With HSE, we obtain for Ce2OS2 (P21/c) a calculated minimum direct energy gap of 2.76 eV and a calculated SOC-corrected band gap of 2.69 eV.
With HSE, we obtain for Sb2Te2S (R-3m) a calculated minimum direct energy gap of 0.33 eV.
When InBiSe3 (alloy, R-3m) is measured, the band gap is 0.85 eV (film, optical). Calculations on InBiSe3 (R3m) with HSE yield a calculated minimum direct energy gap of 1.27 eV and a calculated SOC-corrected band gap of 0.65 eV.
With r²SCAN+U, we obtain for CdV2O10P2 (Fdd2) a calculated minimum direct energy gap of 1.68 eV.